Q: What does PBEsol give for CoPd2Ni2 in I4mm?
A: The lattice parameter a is 2.621 Å, the cell parameter along the c axis is 17.77 Å, the density is 10.59 g/cm3 and the mean nearest-neighbor separation is 2.524 Å.

Q: What does LDA give for MnCo₃ in P-6m2?
A: The net magnetic moment μ is 0.44 μB/atom.
Measurements on Co0.75Mn0.25 (alloy, Fm-3m) find a saturation moment per atom of 0.5 μB (magnetisation).

Task: estimate the HSE06 result for AgDySe₂ in R-3m (remark: doubtful: the run may have ended in a false, metastable or unconverged electronic or spin state).
Answer: calculated electronic band gap 0.00 eV

Task: estimate the PBEsol result for W₅Nb₃ in Im-3m.
Answer: cell volume per atom 16.3 Å^3/atom

Task: estimate the AM05 result for SrMgO4 in C2 (+1.5% biaxial strain in the (100) plane).
Answer: electron effective mass 1.42 m₀

Q: What does PBEsol give for lutetium tantalate in I4₁/a (at 20 GPa)?
A: The cell volume per atom is 10.5 Å^3/atom.
Measurements on LuTaO4 (P2/c) at ambient pressure find a volume of 11.92 Å³/atom (diffraction).

Q: What does PBEsol give for Ni₂Fe₇ in P-3m1 (+3.6% biaxial strain in the (0001) plane)?
A: The lattice parameter a is 4.124 Å, the cell parameter along the c axis is 7.145 Å, the density is 8.020 g/cm3, the mean nearest-neighbor separation is 2.376 Å, the shortest bond length from Ni to its first coordination sphere is 2.378 Å and the longest Ni–neighbour distance in the first coordination sphere is 2.514 Å.

Task: estimate the MACE-MPA-0 (machine-learned potential) result for K2ScRuO6 in Fm-3m.
Answer: bulk modulus K 123 GPa

Task: estimate the AM05 result for vacancy-ordered double perovskite cesium hexachlorostannate.
Answer: bulk modulus K 9 GPa

Task: estimate the PBEsol result for Cu₂SiS₄ in I-42m.
Answer: N(E) within ~0.2 eV of EF 0.760 states/eV per atom

Task: estimate the r²SCAN result for Mo₄W₂Nb in C2/m (at 12 GPa).
Answer: N(E) within ~0.2 eV of EF 0.446 states/eV per atom

Task: estimate the PET-OMat-S (machine-learned potential) result for GaMn₈ in I4/mmm.
Answer: formation energy -0.02 eV per atom